Calculated properties

According to PBEsol, a 2D sheet of In5GaTe5Se has an electron affinity χ of 4.32 eV.
According to rVV10, a 2D sheet of 3R-MoSSe (R3m) (1-layer) (remark: doubtful) has an electron affinity χ of 3.90 eV.
At the revPBE level, a WZ AlAs(10-10) slab (17.4 Å thick layer) shows an electron affinity χ of 3.53 eV. In the lab, AlAs (F-43m) shows an electron affinity of 3.5 eV (approximate value).
At the LDA level, a 2D sheet of alpha-GeSe (2L) shows an electron affinity χ of 3.74 eV. In the lab, GeSe (Pnma) shows an electron affinity of 4.27 eV (ionisation energy less the band gap).